r²SCAN, Reuss's bound at 300 K gives ScGaS$_3$ in P6$_1$ a r2SCAN Reuss-averaged bulk modulus at 300 K of 25.7 GPa.

r²SCAN, Reuss's bound at 300 K gives AlAsO4 in I41md a r2SCAN Reuss-averaged bulk modulus at 300 K of 215.4 GPa. Experimentally, AlAsO4 (low-quartz type, P3121) has a bulk modulus of 36 GPa (single crystal, single-crystal X-ray diffraction in diamond-anvil cell).

r²SCAN, Reuss's bound at 300 K predicts that Be$_2$GeO$_4$ in Pnma has a r2SCAN Reuss-averaged bulk modulus at 300 K of 117.1 GPa.

r²SCAN, Reuss's bound at 300 K predicts that Cu$_{13}$Cd$_2$Sn$_3$ in I-4m2 has a r2SCAN Reuss-averaged bulk modulus at 300 K of 110.7 GPa.

r²SCAN+rVV10, Reuss's bound at 300 K predicts that Cs$_2$AgNbTe$_4$ in P-1 has a r2SCAN Reuss-averaged bulk modulus at 300 K of 14.8 GPa.

r²SCAN, Reuss's bound at 300 K predicts that Al2WN4 in I-42d has a r2SCAN Reuss-averaged bulk modulus at 300 K of 188.0 GPa.

r²SCAN, Reuss's bound at 300 K predicts that Ba$_3$GaN$_3$ in P6$_3$/m has a r2SCAN Reuss-averaged bulk modulus at 300 K of 39.1 GPa.

r²SCAN, Reuss's bound at 300 K predicts that Li$_4$RuGa$_2$ in R-3m has a r2SCAN Reuss-averaged bulk modulus at 300 K of 23.7 GPa.

r²SCAN, Reuss's bound at 300 K gives spinel MgRh$_2$O$_4$ a r2SCAN Reuss-averaged bulk modulus at 300 K of 182.1 GPa.

r²SCAN, Reuss's bound at 300 K gives CaO$_2$ (calcium peroxide) in C2/c a r2SCAN Reuss-averaged bulk modulus at 300 K of 95.9 GPa.

r²SCAN, Reuss's bound at 300 K predicts that CoSc(BO$_3$)$_2$ in R-3 has a r2SCAN Reuss-averaged bulk modulus at 300 K of 190.8 GPa.

r²SCAN, Reuss's bound at 300 K predicts that TmB2C in R-3m, #166 has a r2SCAN Reuss-averaged bulk modulus at 300 K of 160.1 GPa.

r²SCAN, Reuss's bound at 300 K gives MgCo2O4 in P2/m a r2SCAN Reuss-averaged bulk modulus at 300 K of 163.8 GPa.